First-principles data

AlTi$_3$ (Pmmn, No. 59) by r²SCAN => cell volume per atom 17 A^3/atom [experimental value: AlTi3 (P63/mmc): volume 16.72 Å³/atom (300 K, diffraction)]
Se$_2$Zr (R$\bar{3}$m, No. 166) by HSE06+D3(BJ) => cell volume per atom 24 A^3/atom
LiNaSe$_2$Sr (P3m1, No. 156) by WC => cell volume per atom 26 A^3/atom
As$_2$CuNiSr$_2$ (P$\bar{6}$m2, No. 187) by r²SCAN => cell volume per atom 22 A^3/atom
B$_4$Ni (R$\bar{3}$m, No. 166) by r²SCAN => cell volume per atom 7 A^3/atom
CrTi$_4$ (I4/m, No. 87), +3% equibiaxial strain in (001) by HSE06 => cell volume per atom 17 A^3/atom
Au$_2$InSb (Pm, No. 6) by MACE-MPA-0 (machine-learned potential) => cell volume per atom 23 A^3/atom
PdPtTi$_6$ (Pm$\bar{3}$, No. 200) by HSE06 => cell volume per atom 16 A^3/atom
monoclinic BaCO3 (P21/m), at 8 GPa by r²SCAN => cell volume per atom 12 A^3/atom [experimental value: BaCO3 (Pnma) at ambient pressure: volume 15.23 Å³/atom (diffraction)]
CdP$_3$SbSi$_2$Zn (P1, No. 1), 4 GPa by HSE06 => cell volume per atom 21 A^3/atom
AuInTe$_2$ (R3m, No. 160) by r²SCAN => cell volume per atom 34 A^3/atom
Ge$_3$NiSr (I4mm, No. 107) by HSE06 => cell volume per atom 19 A^3/atom
Rh2In2Sn (P-3m1), +3% biaxial strain in the (0001) plane by PBEsol => cell volume per atom 20 A^3/atom
C$_3$NbTaTi (Imm2, No. 44) by rMS-RPBEl => cell volume per atom 11 A^3/atom
LaO$_8$V$_2$Y (I$\bar{4}$m2, No. 119), 3 GPa by MACE-MPA-0 (machine-learned potential) => cell volume per atom 14 A^3/atom
ordered PdGe$_{0.5}$Si$_{0.5}$ (Fm$\bar{3}$m, No. 225) by MS2 => cell volume per atom 14 A^3/atom